{"formula": "ScTaB4", "sg": "Immm", "xc": "a learned potential, on slabs that it relaxed and DFT didn't", "Wulff-averaged surface energy from slabs optimized by a machine learning interatomic potential without DFT relaxation [J m-2]": 3.32, "surface area share of the dominant form in the equilibrium morphology (slabs relaxed by ML potential, not DFT) [%]": 51, "Wulff shape flatness (MLIP-relaxed slabs, no DFT relaxation)": 1.028, "elongation of the equilibrium crystal shape from slabs relaxed with a machine-learned potential rather than DFT": 1.01, "equilibrium morphology sphericity (slabs optimised by ML potential, not by DFT)": 0.93}
{"formula": "Zr5AlSn3", "sg": "P6_3/mcm", "xc": "r2SCAN meta-GGA", "mean atomic volume [Å³ per atom]": 21.5, "experimental value": "volume = 21.16 Å³/atom (diffraction)"}
{"formula": "CrB-type ThIr", "xc": "r2SCAN meta-GGA", "enthalpy of formation [eV/atom]": -1.09}
{"formula": "CaMg2Bi2", "sg": "P-3m1", "xc": "r2SCAN+rVV10", "bulk modulus B [GPa]": 40, "experimental value": "bulk modulus = 36 GPa (resonant ultrasound spectroscopy)"}
{"formula": "Al7HfTa16O48", "sg": "Fmmm", "xc": "r2SCANh", "calculated bandgap energy [eV]": 1.12}
{"formula": "NbSn", "sg": "P2_13", "xc": "r2SCAN meta-GGA", "remark": "−0.11 eV on another face", "energy of hydrogen adsorption with the regularized-restored SCAN (r²SCAN) functional [eV]": -0.48}
{"formula": "YNiIn2", "sg": "Cmcm", "case": "(041) surface, no spin", "xc": "r2SCAN meta-GGA", "surface energy per unit area [J m-2]": 1.17}
{"formula": "PrPd2Si2(112)", "sg": "I4/mmm", "xc": "r2SCAN meta-GGA", "surface energy per unit area [J m-2]": 1.36}
{"formula": "La2SnO5", "sg": "Pnma", "xc": "r2SCAN meta-GGA", "bulk modulus B [GPa]": 143}
{"formula": "LaBiO3", "sg": "R3c", "case": "iron in an interstitial position", "xc": "r2SCAN, against HSE06's band edges", "donor energy level below the bottom of the conduction band [eV]": 1.66, "acceptor energy level EA measured from the top of the valence band [eV]": 2.73, "deepest defect level measured from the nearest band edge [eV]": 2.02}
{"formula": "LuVO4(111)", "sg": "Cmcm", "xc": "r2SCAN meta-GGA", "remark": "perhaps lowered by a distortion", "surface energy per unit area [J m-2]": 0.83}
{"formula": "ordered CuTe0.25S0.75", "sg": "P3m1", "xc": "HSE06 hybrid DFT", "calculated bandgap energy [eV]": 0.00}